[r2SCAN+rVV10] tantalum nickel sulfide (Ta2NiS5) [No. 63]: lattice constant a = 3.415 Å, lattice constant b = 12.221 Å, lattice constant c = 15.107 Å [experimental value: a = 3.415, b = 12.146, c = 15.097 Å (orthorhombic, earlier experimental structure determination, on the paper's own axes)]
[BLYP] orthorhombic iridium monosilicide: lattice constant a = 5.598 Å, lattice constant b = 3.541 Å, lattice constant c = 6.223 Å [experimental value: a = 5.546 Å (powder, on the paper's own axes)]
[PBE] chalcopyrite lithium gallium ditelluride: lattice constant a = 6.413 Å, lattice constant c = 11.975 Å [experimental value: a = 6.338, c = 11.701 Å (chalcopyrite, 300 K, powder XRD)]
[optB86b-vdW] antifluorite dimagnesium plumbide: lattice constant a = 6.864 Å [experimental value: a = 6.836 Å (antifluorite, 298 K)]
[OFR2] Th2Se5 [No. 60]: lattice constant a = 7.911 Å, lattice constant b = 10.658 Å, lattice constant c = 7.913 Å [experimental value: a = 7.922, b = 10.716, c = 7.938 Å (diffraction, on the paper's own axes)]
[SCAN] Lu2O3 [Ia-3]: lattice constant a = 10.345 Å [experimental value: a = 10.391 Å (X-ray powder diffraction)]
[SCAN] barium zinc fluoride (BaZnF4) [No. 36]: lattice constant a = 4.210 Å, lattice constant b = 14.410 Å, lattice constant c = 5.793 Å [experimental value: a = 4.191, b = 14.513, c = 5.836 Å (10 K, diffraction, on the paper's own axes)]
[optB86b-vdW] B20 PtAl [No. 198]: lattice constant a = 4.893 Å [experimental value: a = 4.863 Å (FeSi type, powder XRD with LaB6 standard)]
[r2SCANh] Cu3Mg(OH)6Cl2 [No. 164]: lattice constant a = 6.225 Å, lattice constant c = 5.771 Å [experimental value: a = 6.273, c = 5.747 Å (293 K, diffraction)]
[BEEF-vdW] RbAg2SbS4 [No. 154] (remark: it relaxed far from the starting structure): lattice constant a = 6.799 Å, lattice constant c = 17.565 Å [experimental value: a = 6.63, c = 16.7 Å (crystal structure determination)]
[r2SCANh] MgCr2O4 [Cmcm]: lattice constant a = 2.840 Å, lattice constant b = 9.468 Å, lattice constant c = 9.650 Å [experimental value: a = 2.851, b = 9.489, c = 9.679 Å (powder, X-ray diffraction, on the paper's own axes)]
[r2SCAN+D3] antimony arsenide (SbAs) [No. 160]: lattice constant a = 4.048 Å, lattice constant c = 10.853 Å [experimental value: a = 4.066, c = 10.889 Å (single crystal, 295 K, single-crystal X-ray diffraction)]
[rVV10] Pd2ZrIn [Fm-3m]: lattice constant a = 6.672 Å [experimental value: a = 6.569 Å (polycrystal, 295 K, powder X-ray diffraction)]
[RPBE] elemental bismuth-I: lattice constant a = 4.598 Å, lattice constant c = 12.833 Å [experimental value: a = 4.546, c = 11.862 Å (hexagonal axes, 298 K, asymmetric X-ray film method)]
[SCAN] tantalum(III) chloride (TaCl3) [No. 12]: lattice constant a = 6.171 Å, lattice constant b = 9.833 Å, lattice constant c = 6.479 Å, cell angle β = 105.80 degrees
[revPBE+D3] CsCl-type ruthenium monoaluminide: lattice constant a = 2.958 Å [experimental value: a = 2.992 Å (diffraction)]
[r2SCANh] α-calcium difluoride: lattice constant a = 5.433 Å [experimental value: a = 5.46 Å (host lattice for dilute Eu2+ doping)]
[RPBE] hexagonal WC [P-6m2]: lattice constant a = 2.933 Å, lattice constant c = 2.857 Å [experimental value: a = 2.9, c = 2.83 Å (hexagonal)]
[r2SCAN+D3] pyrite-type MnTe2 [Pa-3] (remark: D3 may have made this false): lattice constant a = 6.885 Å [experimental value: a = 6.954 Å (pyrite)]
[RPBE] trinickel boride (Ni3B) [No. 62]: lattice constant a = 5.226 Å, lattice constant b = 6.695 Å, lattice constant c = 4.431 Å [experimental value: a = 5.227, b = 6.613, c = 4.39 Å (powder XRD, on the paper's own axes)]
[PBEsol] Ni2TiSn [Fm-3m]: lattice constant a = 6.040 Å [experimental value: a = 6.09 Å (L2_1)]
[r²SCAN] Cs2HgSe2 [No. 55]: lattice constant a = 8.317 Å, lattice constant b = 10.464 Å, lattice constant c = 4.799 Å [experimental value: a = 8.185, b = 10.33, c = 4.711 Å (single crystal, 100 K, single-crystal X-ray diffraction, on the paper's own axes)]
[HSEsol] Zn2Te3O8 [No. 15]: lattice constant a = 12.579 Å, lattice constant b = 5.156 Å, lattice constant c = 11.675 Å, cell angle β = 99.60 degrees [experimental value: a = 12.681, b = 5.2, c = 11.786 Å (single crystal, single-crystal X-ray diffraction, on the paper's own axes)]
[PBE+D3] full-Heusler Ni2ZrSn: lattice constant a = 6.242 Å [experimental value: a = 6.27 Å (MnCu2Al type (Heusler), X-ray powder diffraction)]